MgGaSnN3 (space group Cc), Ga(Mg)^{0}, simulation box of 36 atoms; hybrid DFT (HSE06); calculated largest energy gap near the Fermi level: 2.037 eV; calculated energy separation between the highest filled and lowest empty states: 0.000 eV
ordered Mg0.5Zn0.125Cd0.375Te (space group C2); hybrid DFT (HSE06); me*: 0.15 m_e
Sc6As3SeS2 (space group C2/m), Sc(As)^{0} (site 2 of 2), simulation box of 36 atoms; r2SCAN+SOC; density of states N(E) averaged over approximately EF ± 0.4 eV: 0.500 states/eV per atom
Ti5In3 (space group Cmmm), Ga substituting for In (next to 4 In and 8 Ti), 1 in 12; PBEsol+DMFT; largest screened d-shell local moment in the paramagnetic phase: 0.470 μ_B; maximum instantaneous local moment of a d shell: 1.711 μ_B
CrRh4, (110)-oriented film, ≈13-Å-thick layer, film plane {210} in the underlying cubic frame, outermost Rh exchanged for Co; DFT (r2SCAN); net spin moment: 0.77 μB/atom
HInO2 (space group P213), neutral In vacancy, 64-atom cell; PBE0; calculated largest energy gap near the Fermi level: 3.600 eV; calculated energy separation between the highest filled and lowest empty states: 3.600 eV; total spin magnetic moment of the cell: 3 μ_B; max. atomic spin moment ms: 0.817 μ_B; vs expt.: HInO2 (Pmn21): optical gap 3.7 eV (at an unstated temperature, by diffuse reflectance, on a powder)
NbCu2 (space group I4/mmm); r2SCAN+SOC; enthalpy of formation: 0.07 eV per atom
YNi4Zn8 (space group C2/m), Co substituting for Ni, 1 in 8; DFT (LDA); density of states N(E) averaged over approximately EF ± 0.4 eV: 0.563 states/eV per atom
Mg2ZnSn5O8 (space group Pmm2); GW (G0W0@r2SCAN); calculated VBM–CBM gap: 1.76 eV
Pb2Cd2SnSe5 (space group R-3m); TASK; calculated minimum vertical band gap: 1.413 eV
Mn2Fe4CoNi5 (space group Pmm2); hybrid DFT (HSE06); net spin moment: 2.01 μB/atom
ZrTeSe4 (space group P2/m), 2D sheet, thickness 1 layer; rev-vdW-DF2; cleaving energy: 0.30 J m-2
Pb2CdO2Cl2 (space group C2/m), sheet, 1 layer; hybrid DFT (HSE06); ionization energy: 6.62 eV
LaZnSi (space group I41md), neutral Si vacancy, 30-atom cell; WC; density of states N(E) averaged over approximately EF ± 0.4 eV: 0.664 states/eV per atom
Ag2CdGeS4 (space group I-42m), V(Ag)^{0}, 32-atom simulation cell, with respect to the elemental phases; DFT (PBEsol); ΔEf: 0.78 eV
Mg4PdBi(001) (space group C2/c), film thickness 5.3 Å; hybrid DFT (HSE06) (remark: doubtful); workfunction: 3.92 eV
scheelite-type LiScF4(001), film thickness 7.5 Å; DFT (LDA) (remark: doubtful: it includes the strain energy of another functional's geometry); surface energy γ: 0.79 J m-2
Ru3GaAl2(010) (space group Cmmm), film thickness 19.0 Å; DFT (PBEsol); workfunction: 4.85 eV
Pb5S2I6 (space group C2/m), 2D sheet, 2-layer-thick film; r2SCAN+rVV10; electron affinity (EA): 3.86 eV
LaAlGe2 (space group Cmcm), (001) surface, 4.7 Å film; hybrid DFT (HSE06) (remark: doubtful); density of states N(E) averaged over approximately EF ± 0.2 eV: 0.284 states/eV per atom
HfSi (space group Fm-3m); DFT (r2SCAN); compression modulus: 124 GPa
V2W(10-10) (space group P63/mmc), film thickness 12.7 Å; MACE-MPA-0 (machine-learned potential); surface energy γ: 2.77 J m-2
Ba4Pd3 (space group I-43d), Ni substituting for Pd, 1 in 12; optPBE-vdW; density of states N(E) averaged over approximately EF ± 0.4 eV: 0.576 states/eV per atom
Ti4AgIn3 (space group I4/mmm), V(In)^{0} (next to 4 In and 8 Ti), simulation box of 32 atoms; DFT (r2SCAN); average nearest-neighbor outward relaxation at the defect site: -0.044 Å; maximum host-atom displacement: 0.124 Å
Zr3Ti3Ge2Si (space group P-62m); PET-OMat-S (machine-learned potential); compression modulus: 126 GPa
Ir2In5 (space group C2/c), (001) surface, 3.8 Å film; DFT (r2SCAN); avg. NN distance rNN: 2.705 Å; height difference between the highest and lowest nuclei in the film: 4.844 Å; smallest interatomic separation: 2.564 Å
ordered Hg0.2Zn0.8Te (space group I-4m2), V(Te)^{0} (site 2 of 3), simulation box of 30 atoms; r2SCAN+D3(BJ)-ATM; calculated largest energy gap near the Fermi level: 1.439 eV; calculated energy separation between the highest filled and lowest empty states: 1.439 eV
zinc-blende MgSe (space group F-43m); hybrid DFT (HSE06); average volume per atom: 26.4 A^3/atom
MnNiSn(110) (space group F-43m), film thickness 10.2 Å; hybrid DFT (HSE06) (remark: doubtful); spin polarisation in the vicinity of the Fermi level: -2.13 %
Ga4Al2PAs5 (space group P1), neutral Al vacancy (site 1 of 2), 24-atom cell; hybrid DFT (HSE06); calculated largest energy gap near the Fermi level: 1.355 eV; calculated energy separation between the highest filled and lowest empty states: 0.000 eV
InSiTe3 (space group P-31m), 2D sheet, 2-layer-thick film; vdW-DF2; cleaving energy: 0.23 J m-2
GaB2P3 (space group P3m1); hybrid DFT (HSE06); calculated largest energy gap near the Fermi level: 0.516 eV; calculated energy separation between the highest filled and lowest empty states: 0.516 eV